GFN1-xTB (tight binding) run on Co1 Ni3 Si8 (#65), (001) in-plane biaxial strain of -0.5% finished: atomic volume = 14.5 Å³/atom
Stillinger-Weber (force field) run on Cd1 Hg1 Se2 (#156), under uniaxial strain of +1.2% in the [1-100] direction finished: atomic volume = 28.1 Å³/atom
PET-OMAD-S (machine-learned potential) run on Al1 As1 In1 Sb1 (#160), under uniaxial strain of -1.5% in the [0001] direction finished: atomic volume = 28.4 Å³/atom
DFT (LDA) run on GaAlN2 (P3m1) finished: atomic volume = 10.6 Å³/atom
DFT-PBEsol run on Ag1 Au1 Sb4 Y2 (#115) finished: atomic volume = 23.3 Å³/atom
DFT-PBEsol run on bcc tungsten finished: atomic volume = 15.7 Å³/atom; vs expt.: volume 15.85 Å³/atom (diffraction)
DFT-PBE run on wurtzite aluminum antimonide (#186) finished: atomic volume = 30.2 Å³/atom; vs expt.: AlSb (F-43m): volume 28.86 Å³/atom (diffraction)
DFT-r2SCAN run on F6 Li1 Mg2 Na1 (#38), at 2.5 GPa finished: atomic volume = 9.9 Å³/atom